When hexagonal Ir₅Ni (P-6m2, No. 187) is calculated with PET-OMat-S (machine-learned potential), the cell volume per atom is 14.0 Å³/atom.
When burnt lime (CaO) (uniaxially strained by +1.6% along [110], zero transverse strain) is calculated with DFT-PBEsol, the elastic strain energy is 2.082 meV/atom and the uniaxial stress σ (positive in tension) is 3.377 GPa.
When monoclinic GaBrI₂ (C2/m, No. 12) (at 4.5 GPa) is calculated with HSE06+D3, the cell volume per atom is 31.9 Å³/atom.
We ran rev-vdW-DF2 on orthorhombic In₇N₃As₃Sb (Imm2, No. 44) and found that its calculated band gap E_g is 0.00 eV.
We ran DD-RSH-CAM on CdSnSeO6 (P312) and found that its calculated direct band gap is 4.750 eV.
We ran DD-RSH-CAM on K2GeSeTe (P21/m) and found that its calculated band gap E_g is 1.79 eV.
We ran DFT (r2SCAN) on tetragonal ZnNi₂Mo (P4/mmm, No. 123) and found that its formation enthalpy is -0.12 eV atom⁻¹.
When tetragonal Al₄Sr (I4/mmm, No. 139) is calculated with WC (remark: doubtful), the DOS near E_F (about ±0.2 eV) is 0.403 states/eV per atom.
When CuAu-type copper indium disulfide (+3% isotropic strain within the (100) plane) is calculated with TPSSh, the calculated band gap E_g is 0.59 eV. Measurements on unstrained CuInS2 (chalcopyrite, I-42d) find a band gap of 1.53 eV (single crystal, 300 K, spectroscopic ellipsometry).
We ran DFT (r2SCAN) on tetragonal Hg₄ZnSe₂Te₃ (I-4m2, No. 119) and found that its minimum optical phonon frequency ω_min at the Γ point (imaginary modes negative) is 12.24 cm^-1.
When trigonal La₃SeS₂ (P-3m1, No. 164) (lattice fixed to that of Y₃SeS₂) is calculated with DFT (r2SCAN), the electrical resistivity at 300 K is 13.3 μΩ·cm.
When tetragonal AgV (P4/nmm, No. 129) (lattice fixed to that of TiAg) is calculated with DFT-PBEsol, the DOS near E_F (about ±0.2 eV) is 1.128 states/eV per atom, the degree of spin polarisation around E_F is 48.76 % and the max. atomic spin moment m_s is 0.839 μ_B.
We ran DFT (r2SCAN) on monoclinic Sc₂Y₂SeS₃ (Pm, No. 6) and found that its DOS near E_F (about ±0.4 eV) is 0.405 states/eV per atom, its highest zone-center phonon frequency of the computed cell is 329.1 cm^-1 and its enthalpy of mixing ΔH_mix from the R3m end members YScSe₂ and YScS₂ is 30.49 meV/atom.
When tetragonal Mn₂PrGe₂ (I4/mmm, No. 139) is calculated with DFT-PBEsol, the crystal density is 7.892 g/cm3 and the average distance from each atom to its closest neighbor is 2.535 Å.
When MgPt6Pd (Fm-3m) is calculated with PET-OMAD-S (machine-learned potential) (remark: without LO-TO splitting), the ω_max(Γ) is 282 cm^-1.
We ran r2SCANh on orthorhombic TlCsSiCl₅Br (Imm2, No. 44) (lattice fixed to that of CsTlGeCl₅Br) and found that its calculated direct band gap is 4.027 eV.
When SnB2TiS6 (R-3) (+0.5% biaxial strain in the (0001) plane) is calculated with hybrid DFT (HSE06) (remark: without LO-TO splitting), the ω_max(Γ) is 827 cm^-1.
When tetragonal tin monocarbide (SnC) (P4₂/mnm, No. 136) is calculated with GAM (remark: without LO-TO splitting), the ω_max(Γ) is 656 cm^-1.
When rhombohedral CdY (R-3m, No. 166) is calculated with DFT (LDA), the DOS near E_F (about ±0.4 eV) is 0.982 states/eV per atom.
When Sr2MnTeO6 (Fm-3m) is calculated with DFT-PBEsol (remark: not the ground state), the incompressibility is 140 GPa.
We ran r2SCAN+D3(BJ) on rhombohedral NbAg₃SeTe₃ (R3m, No. 160) and found that its electron effective mass is 0.34 m0.
When rhombohedral Zn₃HgS₃Se (R3m, No. 160) is calculated with DFT (LDA), the calculated direct band gap is 0.839 eV.
We ran MACE-MPA-0 (machine-learned potential) on monoclinic Ag₃AsS₂Te₂ (C2, No. 5) (lattice fixed to that of Ag₃SbS₂Te₂) (remark: without LO-TO splitting) and found that its ω_max(Γ) is 291 cm^-1.
We ran vdW-DF-cx on ScAlCl6 (C2) and found that its calculated band gap E_g is 3.70 eV.